Calculated properties

r2SCAN+rVV10 run on Hg₂SeTe in Pmc2₁, #26, (1 1 0) surface plane, d_slab = 11.6 Å finished: ionization energy = 5.25 eV
optB86b-vdW run on boron phosphide in P6̄m2, #187, sheet, 1L finished: ionization energy = 5.23 eV
PBE+D3 run on AlCu₃ in P2₁/m, #11, (0 1 0) surface plane, d_slab = 5.4 Å finished: work function = 4.17 eV
PBE+D3(BJ) run on MoSTe in P-3m1, As substituting for S, under -0.8% of biaxial strain in the (0001) plane (on the ordered crystal's own axes), 1 in 8 finished: lattice constant a = 3.292 Å, lattice constant c = 12.90 Å, mean distance from the doped site to its 3 nearest neighbours = 2.523 Å, change in volume per atom = -0.651 %
GGA-PBE run on rutile zinc fluoride, (0 0 1) surface plane, d_slab = 6.3 Å finished: electron affinity = 4.45 eV
GGA-PBEsol run on SSeSn, neutral Se-on-S antisite (Se(S)) (site 2 of 3) in a sheet, cell size N_atoms = 27 (remark: doubtful) finished: electron affinity = 5.23 eV
GGA-PBEsol run on SrCa3O4 in C2/m, (010) surface, 3.4 Å film finished: electron affinity = 1.39 eV
GGA-PBEsol run on AsGaInSb in P3m1, #156, (112̄0) surface plane, d_slab = 8.6 Å finished: ionization energy = 4.88 eV
GGA-PBE run on zirconium germanate, (001) film, thickness of about 11 Å, with substitution of the outermost O by Se finished: ionization energy = 4.85 eV
GGA-PBE run on MoSi₄W in Cmmm, #65, (0 1 0) surface plane, d_slab = 15.7 Å finished: density of states within about 0.2 eV of the Fermi level = 0.327 states/eV per atom
r²SCAN run on C₈Hf₂Nb₃Ta₃ in Cm, #8, O dopant on a C site (O(C)) (site 1 of 8), 12.5% O-doped finished: lattice constant a = 20.95 Å, lattice constant b = 3.179 Å, lattice constant c = 5.534 Å, mean distance from the doped site to its 6 nearest neighbours = 2.356 Å, change in volume per atom = 0.011 %
GGA-PBE run on cuprous oxide in Pn3̄m, #224, (1 1 1) surface plane, d_slab = 5.0 Å finished: ionization energy = 5.22 eV; vs measured: ionisation energy = 5.54 eV (cuprite, simple cubic, (111) face, 300 K, photoemission with 6 eV laser light)
AM05 run on AlCTi₂ MAX phase, neutral C vacancy (V(C)), vs. pure elements, 32 atoms/cell (remark: doubtful: it includes the strain energy of another functional's geometry) finished: formation energy = 3.05 eV
GGA-PBEsol run on BiSbSeTe₂, sheet (remark: doubtful) finished: electron affinity = 4.55 eV
LDA run on Sc2AlN3 in P-3m1, (10-10) surface, 8.1 Å film (remark: doubtful: it includes the strain energy of another functional's geometry) finished: surface energy = 3.34 J/m2
GGA-PBEsol run on AuGa, (001) film, about 13 Å thick finished: density of states within about 0.2 eV of the Fermi level = 0.342 states/eV per atom
HSE06 run on Al₂NP in R3m, #160, (112̄0) surface plane, d_slab = 5.2 Å finished: calculated smallest direct gap = 1.617 eV
GGA-PBEsol run on GeO₄Ti in Cmmm, #65, N dopant on an O site (N(O)) (next to 2 Ge and 1 Ti), 6.25% N-doped finished: calculated widest gap near the Fermi level = 0.801 eV, calculated gap between filled and empty levels = 0.801 eV
GGA-PBEsol run on CHfNNb in R3m, #160, (112̄0) surface plane, d_slab = 4.8 Å finished: density of states within about 0.2 eV of the Fermi level = 0.438 states/eV per atom
HSE06 run on Cd₃MgO₄ in Amm2, #38 finished: calculated band gap = 1.71 eV
LDA run on S₃SeTeZn₅ in Imm2, #44, (1 0 0) surface plane, d_slab = 7.9 Å (remark: doubtful: it includes the strain energy of another functional's geometry) finished: surface energy = 0.52 J/m2
r²SCAN run on Bi2Sb2S3Te2Se in Cm (remark: doubtful: it includes the strain energy of another functional's geometry) finished: energy of mixing from Bi2Sb2S3Te3 and Bi2Sb2S3Se3 in the Cm structure = -2.849 meV/atom
GGA-PBEsol run on wurtzite cadmium sulfide in P6₃mc, #186, (101̄0) surface plane, d_slab = 7.1 Å finished: electron affinity = 4.35 eV; vs measured: CdS (P63mc): electron affinity = 4.5 eV (approximate value)
PET-MAD-S 1.6 (machine-learned potential) run on CNbTa in P3m1, #156, (112̄0) surface plane, d_slab = 7.8 Å finished: surface energy = 3.56 J/m2